Calculated properties

1. orthorhombic BaSi2: r2SCAN+rVV10 theoretical density 3.70 g cm⁻³, energy relative to the most stable decomposition products -19 meV per atom, cohesive energy 4.42 eV/atom [measured: density = 3.54 g/cm³ (orthorhombic BaSi2 type)]
2. Pt3Tl2S4 (P2/m): r2SCAN+rVV10 V/N 21 Å^3/atom
3. Rh3GdB2 (P6/mmm): PBE largest atomic magnetic moment 6.98 Bohr magnetons, saturation magnetization 1.02 T, magnitude of the spin polarization at the Fermi level 5 %, min(E_non-FM) − EFM 3 meV per magnetic atom [measured: saturation moment per atom = 1.283 μB]
4. GaEuNaS3 (C2/m): r²SCAN formation energy from the elements -1.5 eV/atom
5. Cd2PdSr5 (Fmmm): r²SCAN net magnetization 0.0 μB per atom
6. Y4Ca3Te5Cl8 (C2/m): r²SCAN net magnetization 0.0 μB per atom
7. Hf3Sc2Bi2S12 (P1): r2SCAN+rVV10 formation energy from the elements -1.5 eV/atom
8. RuFeKF7 (Imma): r²SCAN theoretical density 3.62 g cm⁻³, cohesive energy 4.22 eV/atom